| Crystal | Symmetry | System | Functional | Remark | Result | expt. |
|---|---|---|---|---|---|---|
| double perovskite Sr$_{2}$LaBiO$_{6}$ | - | - | Boltzmann equation in r²SCAN+rVV10 | - | ratio of coherence conductivity κ$_{c}$ to total lattice thermal conductivity κ$_{L}$ at 300 K (BTE with the r2SCAN functional) 21.02 %; maximum-to-minimum directional phonon thermal conductivity ratio at 300 K from vdW-corrected r²SCAN 1.13; lowest directional κ$_{L}$ at 300 K (r2SCAN+vdW) 2.00 W m⁻¹ K⁻¹; mean phonon Γ/ω (r2SCAN+vdW, 300 K) 4.1 %; orientation-averaged phonon thermal conductivity at 300 K from r²SCAN Boltzmann transport calculations 2.10 W m⁻¹ K⁻¹ | - |
| yttrium(III) telluride | Fddd | (102) surface | r²SCAN | - | surface formation energy 0.5 J m-2 | - |
| triclinic Mn$_{4}$Al$_{11}$ | - | - | r²SCAN | - | heat of formation -0.2 eV atom⁻¹ | formation enthalpy -318.1 kJ/mol |
| beta-lithium orthotantalate | - | - | r²SCAN | - | lattice contribution to the thermal conductivity at 300 K, maximized over direction (Boltzmann equation, r2SCAN functional) 3.09 W m⁻¹ K⁻¹ | - |
| NbMoGaC | P-3m1 | - | phonons alone in PBEsol, at 300 K | - | electron mean free path λ (300 K) 4.7 nm | - |
| Ba$_{3}$Tm$_{4}$O$_{9}$ | R32 | - | r²SCAN | - | bulk modulus B 118 GPa | - |
| cubic HfO2 | Fm-3m | (110) surface | r²SCAN | perhaps lowered by a distortion | surface formation energy 1.4 J m-2 | - |
| Ru2SeS3 | R-3 | temperature: 300 | Boltzmann equation in r²SCAN+rVV10 | - | orientation-averaged phonon thermal conductivity at 300 K from r²SCAN Boltzmann transport calculations 18.48 W m⁻¹ K⁻¹; lowest principal lattice thermal conductivity at 300 K from the phonon Boltzmann equation with r2SCAN force constants 17.00 W m⁻¹ K⁻¹; highest-to-lowest directional ratio of lattice thermal conductivity κ$_{l}$ at 300 K obtained by solving the BTE with r2SCAN force constants 1.13; average phonon broadening relative to mode frequency at 300 K from the BTE with the r2SCAN functional 0.40 %; ratio of coherence conductivity κ$_{c}$ to total lattice thermal conductivity κ$_{L}$ at 300 K (BTE with the r2SCAN functional) 1.23 % | - |
| Na$_{3}$CuFe$_{2}$O$_{6}$ | C2/m | - | r²SCAN+U | - | modulus of rigidity (G) 80 GPa; Young's modulus 198 GPa | - |
| Cu$_{3}$GeSe$_{4}$ | I$\bar{4}$2m | (110) surface | r²SCAN+rVV10 | - | surface formation energy 0.6 J m-2 | - |
| GdTaO4 | P2/c | - | HSE06 | - | computed lowest direct bandgap 6.08 eV | - |
| CeO | Fm-3m | - | r²SCAN+rVV10 | - | modulus of rigidity (G) 81 GPa; Young's modulus 201 GPa | - |
| CuGeAsS | Pmn2$_{1}$ | - | HSE06 | - | computed bandgap 0.9 eV | - |
| CaAuGa | Pnma | (100) surface | r²SCAN | - | surface formation energy 1.0 J m-2 | - |
| BaAg3Al2 | P6/mmm | - | r²SCAN+rVV10 | - | heat of formation -0.2 eV atom⁻¹ | - |
| ordered Sr$_{0.5}$Ca$_{0.5}$O$_{2}$ | C2 | - | perturbation theory (r²SCAN) | - | electronic relative permittivity ε$_{el}$ provided to AMSET 3.2 | - |
| Pd$_{2}$InSe$_{3}$ | P$\bar{3}$m1 | - | r²SCAN | without scattering by electrons; metallic, and in good metals electrons carry most of the heat; the lattice part leaves out scattering by electrons, so may be too high | κ$_{e}$ (Wiedemann–Franz, 300 K) 12.00 W m⁻¹ K⁻¹; lattice thermal conductivity along the a axis at 300 K from the Boltzmann transport equation with r2SCAN 1.66 W m⁻¹ K⁻¹; lattice thermal conductivity along the b axis at 300 K (BTE, r2SCAN) 1.66 W m⁻¹ K⁻¹; c-axis phonon thermal conductivity κ$_{ph}$ at T = 300 K (Boltzmann transport equation, r²SCAN meta-GGA) 1.17 W m⁻¹ K⁻¹; average LTC at 300 K excluding isotope scattering, from r2SCAN Boltzmann transport calculations 1.51 W m⁻¹ K⁻¹; lattice contribution to the thermal conductivity at 300 K, maximized over direction (Boltzmann equation, r2SCAN functional) 1.66 W m⁻¹ K⁻¹ | - |
| Ca$_{3}$Zr$_{2}$O$_{7}$ | I4/mmm | - | r²SCAN with the gap of HSE06, with independent particles | - | k$_{film}$(193 nm) 0.49; real part of the film's complex refractive index at 193 nm 2.77 | - |
| tetragonal Ruddlesden–Popper La4310 | - | - | r²SCAN, from the optical spectrum | - | free-carrier plasma energy 2.28 eV | - |
| In3GaO6 | Ia-3 | - | r²SCAN | - | modulus of rigidity (G) 72 GPa; Young's modulus 190 GPa | - |
| MgBeSi$_{2}$P$_{4}$ | I$\bar{4}$ | - | HSE06 | - | HSE06 BTE lattice thermal conductivity κ$_{L}$ in the best-conducting direction at 300 K 38.73 W m⁻¹ K⁻¹ | - |
| ThSc$_{2}$Co$_{9}$ | R$\bar{3}$m | (01$\bar{1}$8) surface | r²SCAN | - | workfunction 3.8 eV | - |
| Y$_{4}$Mg$_{3}$Ir$_{2}$ | P2/m | - | r²SCAN | - | bulk modulus B 53 GPa | - |
| Pd$_{13}$Ge$_{2}$ | P$\bar{1}$ | (1$\bar{2}$1) surface | r²SCAN | - | workfunction 5.0 eV | - |
| TiMo$_{3}$Mn$_{2}$B$_{4}$ | Amm2 | - | r²SCAN | - | magnetic moment 0.0 μB per atom | - |
| CaPd$_{2}$As | Pnma | (100) surface | r²SCAN | - | surface formation energy 0.9 J m-2 | - |
| Sc$_{8}$C$_{3}$N | R$\bar{3}$m | - | r²SCAN | - | hyperbolic bandwidth 0.00 eV; C* (CIE L*C*h) 11; CIE L* 63; CIELAB a* 10; yellowness (b*) 5; minimum ħω_p over polarizations 1.12 eV | - |
| Sc3Ni3Zn | Cmcm | (132) surface, no spin | r²SCAN | - | surface formation energy 1.7 J m-2 | - |
| HP-LaPdSn | - | - | r²SCAN | - | density 8.37 g/cm3; energy relative to the most stable decomposition products -47 meV per atom; cohesion energy 4.73 eV atom⁻¹; electronic density of states at the Fermi level N(E$_{F}$) 0.25 per eV per atom | - |
| CaAg$_{2}$(CO$_{3}$)$_{2}$ | R$\bar{3}$ | - | BSE on r²SCAN | - | carbon K-edge XANES linear dichroic signal 24.20 Mb; E$_{CBM}$ − E$_{peak}$ for the first C K-edge XANES peak (BSE) 2.5 eV | - |
| tin diselenide | Fd$\bar{3}$m | (110) surface | r²SCAN | - | surface formation energy 0.3 J m-2 | - |
| La$_{2}$AlTe | Cmcm | - | r²SCAN | - | MFP below which phonons contribute 50% of κ$_{lat}$ at 300 K (r²SCAN, BTE) 40.9 nm; Γ$_{4ph}$/Γ$_{total}$ of heat-carrying phonons at 300 K (r2SCAN, BTE) 14.0 % | - |